Q: What does SCAN give for rhombohedral ordered Cd0.4Zn0.6Se0.2Te0.8 [R3m, no. 160] (under 0.5 GPa pressure)?
A: The theoretical bandgap is 0.86 eV.

Q: What does r2SCAN give for monoclinic AlIn6PAs6 [Cm, no. 8] (+2% biaxial strain parallel to (010))?
A: The longest As–X distance (X = first-shell neighbor) is 2.690 Å and the ε_zz (z normal to the (010) plane) is -1.230 %.

Task: estimate the r2SCAN result for orthorhombic ordered TaMoGe0.5Si3.5 [Imm2, no. 44].
Answer: ρ 8.044 g/cm3, ⟨d_NN⟩ 2.647 Å, cell length a 4.604 Å, lattice parameter b 4.605 Å, unit cell dimension c 16.03 Å and average nearest-neighbor distance at the 10-coordinate Mo site 2.663 Å

Q: What does r2SCAN give for trigonal Bi3Al2In [P3m1, no. 156]?
A: The C44 is 19.27 GPa, the Voigt-Reuss-Hill Poisson ratio ν_VRH is 0.278, the polycrystalline longitudinal sound velocity is 3.307 km/s, the v_t (polycrystal) is 1.835 km/s and the elastic Debye temperature θ_D is 186.9 K.

Task: estimate the HSE06@PBE result for monoclinic ordered Hf1.5Zr1.5N2O3 [Cm, no. 8] (+3% [010] uniaxial strain, lateral dimensions fixed).
Answer: theoretical minimum direct band gap 4.388 eV

Q: What does EAM (force field) give for monoclinic FeMoTi2 [P2/m, no. 10] (+2% strain applied along the [001] axis)?
A: The energy relative to the unstrained structure is 2.473 meV per atom and the longitudinal stress in uniaxial tension (+) or compression (−) is 2.483 GPa.

Task: estimate the PBEsol result for IrAl2 [P4/mmm] (+0.5% uniaxial strain along [110]).
Answer: mean density of states in a window of roughly ±0.2 eV centred on E_F 0.326 states/eV per atom, mean Fermi velocity ⟨v_F⟩ 8.375 10⁵ m/s, energy relative to the unstrained structure 0.136 meV per atom and longitudinal stress in uniaxial tension (+) or compression (−) 0.541 GPa

Task: estimate the non-SCC DFTB (tight binding) result for SiO2 [P6222] (-1.2% biaxial strain in the (0001) plane).
Answer: energy relative to the unstrained structure 1.606 meV per atom and half-trace of the in-plane stress tensor (compression negative) -1.645 GPa

Task: estimate the PBEsol result for monoclinic Al2InN3 [Cc, no. 9] (-0.75% biaxial strain parallel to (001)).
Answer: V/N 11.8 Å³ per atom

Q: What does PBEsol give for tetragonal ordered Hf0.5Ti0.5N [P4/mmm, no. 123]?
A: The cell length a is 3.095 Å, the unit cell dimension c is 4.362 Å, the ρ is 10.11 g/cm3, the ⟨d_NN⟩ is 2.181 Å, the smallest first-neighbour distance of hafnium is 2.181 Å and the longest Hf–X distance (X = first-shell neighbor) is 2.188 Å.

Q: What does PBE give for orthorhombic ordered Sn0.5Ge0.5O2 [Pmn2_1, no. 31] (-3% biaxial strain parallel to (010))?
A: The cell length a is 3.001 Å, the lattice parameter b is 9.672 Å, the unit cell dimension c is 4.495 Å, the ρ is 6.499 g/cm3, the ⟨d_NN⟩ is 1.957 Å and the smallest first-neighbour distance of oxygen is 1.920 Å.

Task: estimate the PBEsol result for trigonal Ni2MgO3 [P-3m1, no. 164] (-2% biaxial strain parallel to (0001)) (remark: doubtful: the gap is so narrow that the bands may be inverted).
Answer: electron effective mass 1.04 mₑ

Task: estimate the PBEsol result for In4B4As3P5 [Pmm2].
Answer: V/N 18.4 Å³ per atom

Q: What does CHGNet 0.3.0 (machine-learned potential) give for CeB3C3 [R3m] (-3% biaxial strain in the (0001) plane)?
A: The energy relative to the unstrained structure is 4.697 meV per atom and the half-trace of the in-plane stress tensor (compression negative) is -2.465 GPa.

Q: What does HSEsol give for cinnabar-type HgTe?
A: The theoretical minimum direct band gap is 0.894 eV.
Experimentally, HgTe (F-43m) has a band gap of 0 eV (a semimetal, at an unstated temperature).

Task: estimate the PET-OMat-S (machine-learned potential) result for tetragonal Fe2YSi2 [I4/mmm, no. 139] (+1% biaxial strain parallel to (001)).
Answer: V/N 15.0 Å³ per atom

Q: What does PBEsol give for trigonal HfWAl2N4 [P3m1, no. 156]?
A: The V/N is 9.8 Å³ per atom.

Task: estimate the PBEsol result for tetragonal BiInSb2 [P-4m2, no. 115].
Answer: E_f 0.17 eV per atom

Task: estimate the PBE result for monoclinic FeNaS2O8 [C2/m, no. 12].
Answer: directional harmonic mean hole mass ⟨1/m_h*⟩⁻¹ 1.698 mₑ and maximum atom-resolved spin moment 4.014 μ_B

Task: estimate the PBEsol result for Cu2S [R-3m].
Answer: V/N 19.5 Å³ per atom
Experimentally, Cu2S (P43212) has a volume of 15.02 Å³/atom (diffraction).

Q: What does PBEsol give for rhombohedral NaBrF6 [R-3, no. 148] (remark: without LO-TO splitting)?
A: The highest-frequency Γ mode without LO–TO splitting is 559 cm⁻¹.

Task: estimate the GLLB-SC result for monoclinic ordered In0.5Ga0.5AlSe3 [Pm, no. 6] (sheared by +4.5% between the [001] and [010] axes).
Answer: theoretical minimum direct band gap 2.005 eV

Task: estimate the HSE06@PBE result for zinc blende AlAs (+0.75% biaxial strain parallel to (001)).
Answer: theoretical minimum direct band gap 2.657 eV
Measurements on unstrained AlAs (F-43m) find a smallest direct gap of 3.13 eV (Γ point).

Task: estimate the SevenNet-0 (machine-learned potential) result for trigonal PdNa2C2 [P-3m1, no. 164].
Answer: V/N 18.4 Å³ per atom

Q: What does GFN1-xTB (tight binding) give for GaB4N5 [R3m] (-1% biaxial strain in the (10-10) plane)?
A: The directional harmonic mean hole mass ⟨1/m_h*⟩⁻¹ is 2.852 mₑ, the energy relative to the unstrained structure is 3.054 meV per atom and the half-trace of the in-plane stress tensor (compression negative) is -7.141 GPa.

Task: estimate the PET-OMat-S+D3(BJ) (machine-learned potential) result for beta-Y2Si2O7 [C2/m, no. 12].
Answer: minimum optical phonon frequency ω_min at the Γ point (imaginary modes negative) 110.0 cm⁻¹

Task: estimate the EAM (force field) result for tetragonal NiCo2Pt [P4/mmm, no. 123].
Answer: C44 91.07 GPa, Voigt-Reuss-Hill Poisson ratio ν_VRH 0.366, polycrystalline longitudinal sound velocity 4.571 km/s, v_t (polycrystal) 2.102 km/s and elastic Debye temperature θ_D 310.4 K

Task: estimate the PBE result for hexagonal PbAg2 [P6/mmm, no. 191].
Answer: ρ 10.40 g/cm3, ⟨d_NN⟩ 2.957 Å, cell length a 4.863 Å, unit cell dimension c 3.295 Å and average nearest-neighbor distance at the 14-coordinate Pb site 3.261 Å

Q: What does LDA give for PbZnSe2 [R-3m] (remark: doubtful: it includes the strain energy of another functional's geometry)?
A: The E_f is -0.43 eV per atom.

Task: estimate the vdW-DF-cx result for rhombohedral ordered Hf0.5Ti0.5VSi2 [R3m, no. 160].
Answer: mean density of states in a window of roughly ±0.2 eV centred on E_F 0.773 states/eV per atom

Task: estimate the PET-OMat-S (machine-learned potential) result for KLiSnN2 [P-4m2] (-1% biaxial strain in the (100) plane) (remark: without LO-TO splitting).
Answer: highest-frequency Γ mode without LO–TO splitting 535 cm⁻¹

Q: What does PET-MAD-S 1.6 (machine-learned potential) give for trigonal Pb5C3Ge2 [P3m1, no. 156]?
A: The C11 is 65.47 GPa, the C12 is 33.01 GPa, the C13 is 16.91 GPa, the C33 is 30.41 GPa and the C44 is -1.25 GPa.